monoclinic MnB$_2$O$_4$ [P2$_1$/c] by r2SCAN+U → gap slope with pressure 2.8 meV/GPa, calculated gap slope with log volume -0.47 eV, calculated least direct gap slope with log volume -0.45 eV, log moment slope with log volume 0.05, hydrostatic bulk modulus 169 GPa
ZnGa2Se2S2 [P1] by r2SCAN → gap slope with pressure 80.7 meV/GPa, calculated gap slope with log volume -3.82 eV, calculated least direct gap slope with log volume -3.82 eV, hydrostatic bulk modulus 47.4 GPa
tetragonal BaY$_2$ZnS$_5$ [I4/mcm] by r2SCAN → gap slope with pressure -25.2 meV/GPa, calculated gap slope with log volume 1.80 eV, calculated least direct gap slope with log volume 1.80 eV, hydrostatic bulk modulus 71.5 GPa
Li3GaSiO5 [Pna21] by r2SCAN → gap slope with pressure 45.7 meV/GPa, calculated gap slope with log volume -4.06 eV, calculated least direct gap slope with log volume -4.19 eV, hydrostatic bulk modulus 88.9 GPa
orthorhombic LiRhSnO$_4$ [Imma] by r2SCAN → gap slope with pressure 9.0 meV/GPa, calculated gap slope with log volume -1.06 eV, calculated least direct gap slope with log volume -1.06 eV, hydrostatic bulk modulus 117 GPa
triclinic europium orthoborate [P-1] by r2SCAN → gap slope with pressure 27.9 meV/GPa, calculated gap slope with log volume -2.12 eV, calculated least direct gap slope with log volume -2.22 eV, log moment slope with log volume 0.13, hydrostatic bulk modulus 75.7 GPa
orthorhombic C$_8$H$_4$N$_2$ [Pmn2$_1$] by r2SCAN+rVV10 → gap slope with pressure -277 meV/GPa, calculated gap slope with log volume 3.43 eV, calculated least direct gap slope with log volume 1.35 eV, hydrostatic bulk modulus 12.4 GPa
InAlWO6 (indium aluminum tungsten oxide) [P-31c, no. 163] by r2SCAN → gap slope with pressure 14.9 meV/GPa, calculated gap slope with log volume -2.70 eV, calculated least direct gap slope with log volume -3.25 eV, hydrostatic bulk modulus 182 GPa
KHoS2 [R-3m] by r2SCAN+rVV10 (remark: 4f levels left out) → gap slope with pressure -45.8 meV/GPa, calculated gap slope with log volume 2.32 eV, calculated least direct gap slope with log volume 2.32 eV, hydrostatic bulk modulus 50.7 GPa
orthorhombic cadmium telluride [Pnma] by r2SCAN+rVV10 → gap slope with pressure -154 meV/GPa, calculated gap slope with log volume 2.46 eV, hydrostatic bulk modulus 15.9 GPa; vs experiment: CdTe (F-43m): pressure slope of the gap 79 meV/GPa (electroreflection); CdTe (zincblende, F-43m): bulk modulus 42 GPa (powder, high-pressure XRD)
monoclinic C$_{12}$H$_8$CaN$_2$O$_6$ [P2$_1$/c] by r2SCAN+rVV10 → gap slope with pressure -36.7 meV/GPa, calculated gap slope with log volume 0.82 eV, calculated least direct gap slope with log volume 0.82 eV, hydrostatic bulk modulus 22.4 GPa
trigonal VW$_2$Se$_2$S$_4$ [P3m1] by r2SCAN+rVV10 → gap slope with pressure -61.3 meV/GPa, calculated gap slope with log volume 2.13 eV, log moment slope with log volume 0.42, hydrostatic bulk modulus 34.8 GPa
tetragonal SrMnAsF [P4/nmm] by r2SCAN → gap slope with pressure -21.9 meV/GPa, calculated gap slope with log volume 1.26 eV, calculated least direct gap slope with log volume 1.20 eV, log moment slope with log volume 0.32, hydrostatic bulk modulus 57.6 GPa
orthorhombic YNbPt$_2$Sn$_2$ [Pmn2$_1$] by r2SCAN → gap slope with pressure 0.7 meV/GPa, calculated gap slope with log volume -0.09 eV, calculated least direct gap slope with log volume -0.67 eV, hydrostatic bulk modulus 131 GPa
monoclinic BaGeS$_3$ [P2$_1$/c] by r2SCAN+rVV10 → gap slope with pressure -11.2 meV/GPa, calculated gap slope with log volume 0.35 eV, calculated least direct gap slope with log volume 0.35 eV, hydrostatic bulk modulus 31.0 GPa
orthorhombic CaYAuS$_3$ [Cmcm] by r2SCAN → gap slope with pressure 10.1 meV/GPa, calculated gap slope with log volume -0.60 eV, calculated least direct gap slope with log volume -0.60 eV, hydrostatic bulk modulus 59.7 GPa
orthorhombic BaSrFe$_4$O$_8$ [Cmc2$_1$] by r2SCAN+U → gap slope with pressure -11.5 meV/GPa, calculated gap slope with log volume 0.85 eV, calculated least direct gap slope with log volume 0.83 eV, log moment slope with log volume 0.08, hydrostatic bulk modulus 73.9 GPa
marsturite (NaCaMn$_3$Si$_5$O$_{14}$(OH)) by r2SCAN+U → gap slope with pressure -1.6 meV/GPa, calculated gap slope with log volume 0.17 eV, calculated least direct gap slope with log volume 0.15 eV, log moment slope with log volume 0.05, hydrostatic bulk modulus 104 GPa
monoclinic K$_2$LiPO$_4$ [C2/m] by r2SCAN → gap slope with pressure 144 meV/GPa, calculated gap slope with log volume -7.12 eV, calculated least direct gap slope with log volume -7.12 eV, hydrostatic bulk modulus 49.5 GPa
tetragonal KMnP [P4/nmm] by r2SCAN+rVV10 → gap slope with pressure -48.7 meV/GPa, calculated gap slope with log volume 1.64 eV, log moment slope with log volume 0.24, hydrostatic bulk modulus 33.8 GPa
tetragonal MgInGaSe$_4$ [I-4] by r2SCAN+rVV10 → gap slope with pressure 25.2 meV/GPa, calculated gap slope with log volume -0.94 eV, calculated least direct gap slope with log volume -0.94 eV, hydrostatic bulk modulus 37.4 GPa
cubic CaCu$_3$Ga$_2$Ta$_2$O$_{12}$ [Pn-3] by r2SCAN → gap slope with pressure 2.9 meV/GPa, calculated gap slope with log volume -0.64 eV, calculated least direct gap slope with log volume -0.64 eV, log moment slope with log volume 0.11, hydrostatic bulk modulus 221 GPa
monoclinic BaMn$_2$O$_4$ [P2$_1$/m] by r2SCAN+U → gap slope with pressure -31.5 meV/GPa, calculated gap slope with log volume 2.88 eV, calculated least direct gap slope with log volume 2.70 eV, log moment slope with log volume 0.18, hydrostatic bulk modulus 91.3 GPa
monoclinic YGa$_2$BO$_6$ [C2/c] by r2SCAN → gap slope with pressure 28.4 meV/GPa, calculated gap slope with log volume -3.68 eV, calculated least direct gap slope with log volume -3.53 eV, hydrostatic bulk modulus 130 GPa
triclinic C$_{24}$H$_{36}$F$_3$NO$_2$ [P1] by r2SCAN+rVV10 → gap slope with pressure -32.6 meV/GPa, calculated gap slope with log volume 0.35 eV, calculated least direct gap slope with log volume 0.27 eV, hydrostatic bulk modulus 10.9 GPa
monoclinic MnGa$_2$MoO$_6$ [C2/c] by r2SCAN+U → gap slope with pressure -16.1 meV/GPa, calculated gap slope with log volume 2.72 eV, calculated least direct gap slope with log volume 2.48 eV, log moment slope with log volume 0.18, hydrostatic bulk modulus 169 GPa
NdMnO3 [Pnma] by r2SCAN+U (remark: 4f levels left out; 4f moments left out) → gap slope with pressure -56.7 meV/GPa, calculated gap slope with log volume 8.36 eV, calculated least direct gap slope with log volume 7.96 eV, log moment slope with log volume 0.15, hydrostatic bulk modulus 147 GPa
monoclinic LiLuW$_2$O$_8$ [P2/c] by r2SCAN → gap slope with pressure -4.5 meV/GPa, calculated gap slope with log volume 0.45 eV, calculated least direct gap slope with log volume -0.46 eV, hydrostatic bulk modulus 101 GPa
hexagonal Gd$_3$CuSiS$_7$ [P6$_3$] by r2SCAN → gap slope with pressure -13.0 meV/GPa, calculated gap slope with log volume 0.95 eV, calculated least direct gap slope with log volume 0.41 eV, log moment slope with log volume 0.01, hydrostatic bulk modulus 72.8 GPa
triclinic C$_{16}$H$_{18}$O$_6$ [P-1] by r2SCAN+rVV10 → gap slope with pressure -187 meV/GPa, calculated gap slope with log volume 2.31 eV, calculated least direct gap slope with log volume 1.17 eV, hydrostatic bulk modulus 12.3 GPa
orthorhombic Ca$_2$HfS$_4$ [Cmmm] by r2SCAN → gap slope with pressure -35.4 meV/GPa, calculated gap slope with log volume 1.71 eV, calculated least direct gap slope with log volume 1.71 eV, hydrostatic bulk modulus 48.2 GPa
C4H16In2N2S7Sb2 [C2/c] by r2SCAN+rVV10 → gap slope with pressure -77.0 meV/GPa, calculated gap slope with log volume 1.21 eV, calculated least direct gap slope with log volume 1.13 eV, hydrostatic bulk modulus 15.7 GPa